## Al5GaN6 in P31m, Zn substituting for Al (site 2 of 2), 20% Zn
DFT-LDA results
calculated widest gap near the Fermi level: 3.404 eV
calculated gap between filled and empty levels: 0.000 eV

## ordered In0.4Ga0.6P0.6As0.4 in Cm, monoclinic
r2SCAN meta-GGA results
calculated widest gap near the Fermi level: 0.906 eV
calculated gap between filled and empty levels: 0.906 eV

## AlGaO3 in R32, rhombohedral, F atom occupying an O lattice site (site 2 of 2), 16.7% F
PBEsol0 results
calculated widest gap near the Fermi level: 2.329 eV
calculated gap between filled and empty levels: 0.000 eV
net spin moment of the cell: 0.921 μB
largest spin moment on one atom: 0.420 μB
lab value: AlGaO3 (alloy, R-3c): band gap 6.45 eV (film, XPS energy-loss onset)

## α-hafnium nitride chloride
PBE0@PBE results
calculated widest gap near the Fermi level: 4.032 eV
calculated gap between filled and empty levels: 4.032 eV
lab value: HfNCl (β, R-3m): band gap 3.5 eV (indirect, approximate)

## ordered AlSe0.5S0.5 in P-6m2, hexagonal, Sb atom occupying a Se lattice site, under -2.25% of biaxial strain in the (0001) plane, 1 in 8
r²SCAN+D4 results
remark: doubtful: the moment doesn't fit the electron count, so bands are partly filled on this k-mesh
calculated widest gap near the Fermi level: 0.317 eV
calculated gap between filled and empty levels: 0.000 eV

## ordered W0.25Mo0.75Se0.5Te1.5 in P3m1, trigonal
PBE0@PBE results
calculated widest gap near the Fermi level: 1.367 eV
calculated gap between filled and empty levels: 1.367 eV

## Al2Ga4P3As3 in Cm, monoclinic, neutral P monovacancy (site 1 of 3), 36-atom cell
r2SCAN meta-GGA results
calculated widest gap near the Fermi level: 0.548 eV
calculated gap between filled and empty levels: 0.000 eV

## AlInMgO4 in Imma, orthorhombic, neutral Al antisite on the In site, 28-atom cell
r²SCAN+D3(BJ) results
calculated widest gap near the Fermi level: 3.545 eV
calculated gap between filled and empty levels: 3.545 eV

## ZrHf2S4Te2, free-standing 2D crystal
DFT (PBEsol) results
calculated widest gap near the Fermi level: 0.349 eV
calculated gap between filled and empty levels: 0.349 eV

## orthorhombic barium titanate, Ni atom occupying a Ti lattice site, 25% Ni
r2SCAN meta-GGA results
calculated widest gap near the Fermi level: 1.416 eV
calculated gap between filled and empty levels: 0.773 eV
lab value: undoped BaTiO3 (tetragonal, P4mm): band gap 3.3 eV

## Li2GaAlO4 in C2221, Ag substituting for Li (site 1 of 2), 1 in 8
r2SCAN meta-GGA results
calculated widest gap near the Fermi level: 2.990 eV
calculated gap between filled and empty levels: 2.990 eV

## Ge2Si3 in C2/m, Bi substituting for Ge (next to 4 Ge), 1 in 12
GFN1-xTB (tight binding) results
calculated widest gap near the Fermi level: 0.311 eV
calculated gap between filled and empty levels: 0.000 eV